DFT results

MACE-MPA-0 (machine-learned potential) gives Fe [Fm-3m, cubic] a cell volume per atom of 10.3 Å^3/atom. In the lab, Fe (Im-3m) shows a volume of 11.70 Å³/atom (8 K, diffraction).

DFT-PBEsol gives KO3Ta [Pm-3m, cubic] (at a pressure of 4 GPa) a computed Eg^dir of 2.733 eV. As measured, KO3Ta (Pm-3m) at ambient pressure has a smallest direct gap of 4.35 eV (single crystal, spectroscopic ellipsometry).

DFT (LDA) predicts that B2 RuAl [Pm-3m] (at 12 GPa) has a density of states within about 0.2 eV of the Fermi energy of 0.704 states/eV per atom, an average electron speed at the Fermi level of 6.157 10⁵ m/s, a Hill shear modulus of 138.5 GPa, a Young's modulus (Voigt–Reuss–Hill average) of 357.7 GPa, an elastic constant C11 of 430.0 GPa and an elastic constant C12 of 213.9 GPa. When RuAl (Pm-3m) at ambient pressure is measured, the shear modulus is 106 GPa (polycrystal, experimental column of Table 8) and the Young's modulus is 271 GPa (polycrystal, experimental column of Table 8).

PBE0@PBE predicts that hexagonal Na3Sb [P63/mmc, hexagonal] (+1% biaxial strain parallel to (0001)) has a computed band gap of 1.56 eV. As measured, Na3Sb (hexagonal, P63/mmc) has a band gap of 1.1 eV (n-type photocathode).

DFT (r2SCAN) gives C15 HfZn2 [Fd-3m, cubic] a density of states within about 0.2 eV of the Fermi energy of 1.050 states/eV per atom.

MS2 gives MoSe4Sn [I-4, tetragonal] a cell volume per atom of 31.2 Å^3/atom.

DFT-PBEsol gives AlB2-type B2Ta a basal-plane ρλ of 5.826 10⁻¹⁶ Ω m² and a c-axis resistivity scaling figure of merit (ρ0λ) of 5.517 10⁻¹⁶ Ω m².

DFT-PBEsol gives AsNb [I41md, tetragonal] (at a pressure of 2.5 GPa) a ΔV/V of -1.362 %.